Gd₂₄Ga₇BO₄₈ (Cm, no. 8) by DFT-r2SCAN (remark: the magnetic order is undecided) -> magnetization M 0.35 μB/atom
SmInS₃ (100) surface (Pnma, no. 62) by r²SCAN+rVV10 (remark: 4f levels left out) -> E_vac − E_VBM 6.25 eV
Sc4Bi3Te (Cmmm), (201) surface by DFT-r2SCAN -> WF 3.76 eV
CsPt₂Te₃ (0001) surface (R3̄m, no. 166) by r²SCAN+rVV10 -> E_vac − E_VBM 3.40 eV
AuSi₇O₁₆ (C2, no. 5) by DFT-r2SCAN (remark: the magnetic order is undecided) -> maximum local magnetic moment 0.23 μ_B, magnetization 0.03 T, energetic preference for ferromagnetism over the lowest-lying alternative ordering 0.0 meV per magnetic atom
Ga₂Se₃ (R3̄m, no. 166) by r²SCAN+rVV10 -> magnetization M 0.00 μB/atom
RhAu₇ (Fm3̄m, no. 225) by r²SCAN+rVV10 -> theoretical density 18.37 g/cm^3, decomposition energy (negative if stable) 70 meV/atom, E_coh per atom 3.99 eV/atom, density of states at the Fermi level 0.58 per eV per atom
cubic antiperovskite Ca₃AsN by DFT-HSE06 -> calculated minimum direct band gap 1.50 eV, calculated E_g^SOC 1.44 eV
LiTi2Ir3 (P-3m1), (01-12) surface by DFT-r2SCAN -> WF 4.59 eV
Pu₂Si₃ (Cmcm, no. 63) by DFT-r2SCAN -> maximum local magnetic moment 5.06 μ_B, magnetization 0.00 T, absolute value of the spin polarization at E_F 0.00 %, energetic preference for ferromagnetism over the lowest-lying alternative ordering -96 meV per magnetic atom
Cs₂Bi₄Se₇ (P2₁/m, no. 11) by DFT-r2SCAN -> theoretical density 6.22 g/cm^3, decomposition energy (negative if stable) -5 meV/atom, E_coh per atom 2.92 eV/atom
Ta₅Ru₆Rh (011) surface (Immm, no. 71) by DFT-PBEsol -> surface formation energy 2.98 J/m²
ilmenite-type NaBiO₃ by DFT-HSE06 -> formation energy from the elements -1.10 eV/atom
Zn₃Ta₂O₈ (C2/c, no. 15) by DD-r²SCANH with spin-orbit coupling -> calculated electronic band gap 6.47 eV; vs measured: band gap 4.5 eV (powder, UV-Vis diffuse reflectance)
MnCo₅Al₄ (111) surface (P4/mmm, no. 123) by DFT-r2SCAN -> surface formation energy 2.47 J/m²
YMnB (P4/nmm), (001) surface by DFT-r2SCAN -> WF 3.60 eV